Calculations on a two-dimensional (2D) nanosheet of BrCoS with r²SCAN yield a valence band maximum below the vacuum level of 6.08 eV. Experiment gives undoped PbSe0.5Te0.5 (alloy, Fm-3m) a band gap of 0.3 eV (300 K, optical gap). Calculations on Te_{Se}^0 in ordered PbSe0.5Te0.5 (space group R-3m) (supercell size: 28 atoms) with HSEsol yield a calculated largest spacing between adjacent energy levels near the Fermi level of 0.949 eV and a calculated energy gap between occupied and unoccupied states of 0.949 eV. Calculations on Au_{Sb}^0 in AuBeSb (space group Cmc21) (24-atom cell, chemical potentials of the pure elements) with MS2 (remark: doubtful: it includes the strain energy of another functional's geometry) yield a defect formation enthalpy ΔHf of 0.72 eV. With HSE06@PBE, we obtain for a two-dimensional (2D) nanosheet of AgBiP2Se6 (space group R-3) (4 layers thick) an EA of 3.84 eV.